DFT results

Crystal; Symmetry; System; lab value; Theory; Result
ordered Mg0.25Zn0.75O; P3m1, #156; -; Mg0.25Zn0.75O (alloy, P63mc): band gap 3.83 eV (film, optical absorption); PBEsol; calculated min. direct gap 1.012 eV
Pb4S2SeTe; Cmmm; +1% uniaxial strain along [010]; -; PBE; "energy difference ΔE with respect to the unstrained lattice 1.037 meV atom⁻¹; uniaxial stress σ (positive in tension) 1.073 GPa"